NiCaGe2 (space group Cmcm, #63); r2SCAN, for the best-conducting or the mean polarisation; energy of the lowest plasmon for the best-conducting or the mean polarisation 15.50 eV
BaMg2CoH8 (space group P-3m1); r2SCAN+rVV10; formation energy -0.4 eV/atom
AlBaNaH6 (space group F-43m, #216); r²SCAN; formation energy -0.4 eV/atom
Rh2CaSi2 (space group I4/mmm, #139); r²SCAN; share of sunlight that a flat surface absorbs 44 %; plasmonic quality −ε1/ε2 at 633 nm 0.06; reflectance at 633 nm 52 %; transmittance of daylight through a film 10 nm thick 32 %; contrast of the reflectance between polarisations at 633 nm 5 points; mean ε2 of the transitions between bands from 800 to 2500 nm 24.6
Pd2MgLi3Si2 (space group P-4m2, #115); r²SCAN; width of the clear window above the lowest plasmon 0.00 eV; width of the hyperbolic range of photon energy 0.00 eV; chroma C* 75; lightness L* 88; redness a* -6; yellowness b* 75
RuMg2Y2 (space group I4/mmm, #139); r²SCAN; spin polarisation of the current, negative for the minority spin 0.0 %; lowest plasma frequency of any direction 4.08 eV; highest plasma frequency of any direction 5.11 eV; resistivity times mean free path 16.2 10⁻¹⁶ Ω m²; resistivity times mean free path, along the best axis 11.6 10⁻¹⁶ Ω m²; resistivity times mean free path, along the worst axis 20.2 10⁻¹⁶ Ω m²
NaIO3 (space group Pnma, #62); PBE0; band gap by PBE0 5.86 eV
PtY6Br10 (space group P-1, #2); r2SCAN+rVV10; computed Kane energy of the transition across the least direct gap 0.37 eV
AgRbO (space group I4/mmm, #139); r²SCAN; static dielectric constant 6
CNOF5 (space group P1, #1); BSE on r2SCAN; linear dichroism of the N K edge 24.217 Mb; depth of the N K edge's first peak under the conduction band by the Bethe-Salpeter equation 10 eV
Pd6Mg2B (space group Fm-3m, #225); PBEsol, Reuss's bound at 300 K; Reuss bulk modulus at 300 K by PBEsol 150.8 GPa
AuCuNa4Sb2 (space group Pnnm, #58); r2SCAN+rVV10; hole mass in the heaviest direction 1.08 mₑ; holes' distance to the next band at their edge 0.40 eV; electrons' least distance to the next band, among the states near their edge 0.01 eV; holes' least distance to the next band, among the states near their edge 0.00 eV; mean mass of the heavier carrier 0.49 mₑ; contrast between the electrons' and the holes' directions 6.1
alpha-SnCsBr3; r2SCAN+rVV10, averaged at 300 K; mean hole mass 0.05 mₑ
LuOF (space group R-3m, #166); HSE06; computed band gap 6.3 eV
NbIn2HgF6 (space group R-3, #148); r2SCAN+rVV10, from the optical spectrum; plasma energy of the free electrons 3.55 eV
MoPbO4 (space group Cmcm, #63); HSE06; computed band gap 4.4 eV
LaZnSbO (space group P4/nmm); r2SCAN+rVV10; net magnetic moment 0.0 μB/atom
SiICl (space group P2_1/m, #11); HSE06+D3; net magnetic moment 0.0 μB/atom
Sr2C6P (space group P-6m2); r2SCAN+rVV10, for the best-conducting or the mean polarisation (remark: above a zero of ε1 at 1.94 eV that is too damped to count); energy of the lowest plasmon for the best-conducting or the mean polarisation 5.59 eV
NaCsS (space group P4/nmm, #129); r2SCAN+rVV10; lowest optical vibration 56 cm⁻¹; highest vibration at Γ, with the longitudinal shift 270 cm⁻¹; frequency of Na in step with its own copies 181 cm⁻¹
TiGa2ZnN4 (space group I-42m, #121), temperature: 300; Boltzmann equation in r2SCAN; mean lattice thermal conductivity at 300 K by the Boltzmann equation in r2SCAN 60.68 W/(m K); lattice thermal conductivity in r2SCAN at 300 K in the worst direction 60.20 W/(m K); ratio of the best direction's lattice thermal conductivity to the worst's at 300 K by the Boltzmann equation in r2SCAN 1.02; mean width of the phonons, as a share of their frequency, at 300 K by the Boltzmann equation in r2SCAN 0.6 %; share of the lattice thermal conductivity that is tunnelling between modes at 300 K by the Boltzmann equation in r2SCAN 0.0 %
Sn2KCsO3 (space group Cm, #8); r²SCAN; formation energy -1.5 eV/atom
SbIF2 (space group Amm2), start: r²SCAN; GW (G₀W₀@r2SCAN); computed band gap 1.5 eV
BiF4 (space group Cmcm); r2SCAN+rVV10; density 6.58 g/cm³; cohesive energy 3.35 eV/atom; states at Fermi level 0.362 per eV per atom
Nb2Ti (space group Cmcm, #63); r²SCAN; largest atomic moment 0.54 μB; magnetisation 0.15 T; size of the spin polarisation at Fermi level 6 %; lead of parallel spins over the best other order 5.2 meV per magnetic atom
α-B2O3 (space group P3121); r2SCAN, Reuss's bound at 300 K; Reuss bulk modulus at 300 K by r2SCAN 37.1 GPa; vs measured: B2O3 (Cmc21): bulk modulus 169 GPa (powder, synchrotron X-ray diffraction in a diamond anvil cell)
Pb2Yb (space group Cmmm, #65); r²SCAN; phonon-limited resistivity at 300 K along the best direction 16.50 μΩ cm; ratio of the highest to the lowest resistivity by direction 2.67; phonon-limited resistivity at 77 K by Ziman's formula in r2SCAN 5.69 μΩ cm; rise of the phonon-limited resistivity with temperature at 300 K in r2SCAN 0.337 % per K; Drude lifetime of the electrons at 300 K in r2SCAN 10.0 fs; plasma energy in r2SCAN 4.52 eV
VTaBaO6 (space group Pc, #7); r2SCAN, for one domain at 0 K; size of the longitudinal piezoelectric coefficient d along c 4.4 pC/N
LuLiO2 (space group R-3m, #166); r²SCAN; electronic permittivity 3.69; lowest optical vibration 83 cm⁻¹; highest vibration at Γ, with the longitudinal shift 584 cm⁻¹; frequency of Li in step with its own copies 277 cm⁻¹
In2PbO4 (space group Fd-3m, #227); r²SCAN; net magnetic moment 0.0 μB/atom
CsI2O5F (space group Cm, #8); r²SCAN; electronic permittivity by r2SCAN 3.14
TiSi3Se4S4 (space group P-4, #81); vdW-DF-cx; net magnetic moment 0.0 μB/atom